DFT results

crystal  symmetry  system  method  remark  result  observed
Sr$_2$Mn$_2$O$_5$  P4/mmm  AFM, alternating (100) planes  DFT-PBE  -  mean density of states in a window of roughly ±0.2 eV centred on E$_F$ 0.162 states/eV per atom; largest single-site spin moment (m$_{max}$) 2.909 Bohr magnetons; total energy relative to the ferromagnetically initialized calculation -23.95 meV per Mn atom  Sr2Mn2O5 (Pbam): ordered moment = 3.44 μB (for Mn, at 20 K, by neutron diffraction, on a powder)
hexagonal close-packed Ru  -  ε$_{biax}$ = +1.5% in the (10-10) plane, all other strains zero  rSCAN  -  mean density of states in a window of roughly ±0.2 eV centred on E$_F$ 0.824 states/eV per atom; ⟨v$_F$⟩ 6.430 10⁵ m/s  -
Li$_5$MoNAs$_2$  P4/mmm  -  DFT (LDA)  -  mean density of states in a window of roughly ±0.2 eV centred on E$_F$ 0.424 states/eV per atom  -
TiTa3Mo4  Cmm2  +1% biaxial strain in the (010) plane, other dimensions held  DFT-PBEsol  -  mean density of states in a window of roughly ±0.2 eV centred on E$_F$ 0.932 states/eV per atom; E$_{strained}$ − E$_{unstrained}$ 4.699 meV/atom; direction-averaged in-plane stress σ$_{ip}$ (positive for tension) 4.829 GPa  -
AlGeN$_2$  P6$_3$/mmc  -  DFT-PBE  -  mean density of states in a window of roughly ±0.2 eV centred on E$_F$ 0.368 states/eV per atom  -
Ba3Al3SiGe2  R32  -  DFT-PBE  -  mean density of states in a window of roughly ±0.2 eV centred on E$_F$ 0.563 states/eV per atom  -
InAlAs$_2$  P4/mmm  -  r2SCAN+rVV10  -  mean density of states in a window of roughly ±0.2 eV centred on E$_F$ 0.487 states/eV per atom; ⟨v$_F$⟩ 6.446 10⁵ m/s  -
perovskite-type ErRh3C  -  -  LDA+U  doubtful  mean density of states in a window of roughly ±0.2 eV centred on E$_F$ 0.146 states/eV per atom; spin polarization ratio near the Fermi energy -0.44 %  -
FePd  R-3m  -  r2SCAN+rVV10  -  mean density of states in a window of roughly ±0.2 eV centred on E$_F$ 0.794 states/eV per atom; ⟨v$_F$⟩ 4.190 10⁵ m/s; spin polarization ratio near the Fermi energy -66.76 %; largest single-site spin moment (m$_{max}$) 3.104 Bohr magnetons  FePd (CuAuI type, P4/mmm): ordered moment = 2.85 μB (for Fe)
TiNb$_2$N$_3$  P-3m1  -  DFT-r2SCAN  -  mean density of states in a window of roughly ±0.2 eV centred on E$_F$ 0.437 states/eV per atom  -
SnSi7  P3m1  +2% biaxial strain in the (0001) plane, other dimensions held  optB88-vdW  -  mean density of states in a window of roughly ±0.2 eV centred on E$_F$ 0.070 states/eV per atom  -
GeSi3  C2  -  DFT-r2SCAN  doubtful  mean density of states in a window of roughly ±0.2 eV centred on E$_F$ 0.055 states/eV per atom  -
Sm$_2$CrAlO$_6$  P4/mmm  at a pressure of 4.5 GPa  DFT-PBE  -  mean density of states in a window of roughly ±0.2 eV centred on E$_F$ 1.627 states/eV per atom; spin polarization ratio near the Fermi energy 74.30 %; largest single-site spin moment (m$_{max}$) 5.239 Bohr magnetons  -
Cu$_2$MnSn  Cmcm  (100) biaxial strain, ε = -0.75%  WC  -  mean density of states in a window of roughly ±0.2 eV centred on E$_F$ 0.512 states/eV per atom; spin polarization ratio near the Fermi energy -26.43 %; largest single-site spin moment (m$_{max}$) 3.426 Bohr magnetons  unstrained Cu2MnSn (Heusler, Fm-3m): ordered moment = 4.1 μB (for Mn)
CoCuAl$_2$  P4/mmm  at a pressure of 10 GPa  DFT-PBEsol  -  mean density of states in a window of roughly ±0.2 eV centred on E$_F$ 0.448 states/eV per atom  -
HfWS4  Cmmm  at 1 GPa  DFT-PBEsol  -  mean density of states in a window of roughly ±0.2 eV centred on E$_F$ 0.700 states/eV per atom  -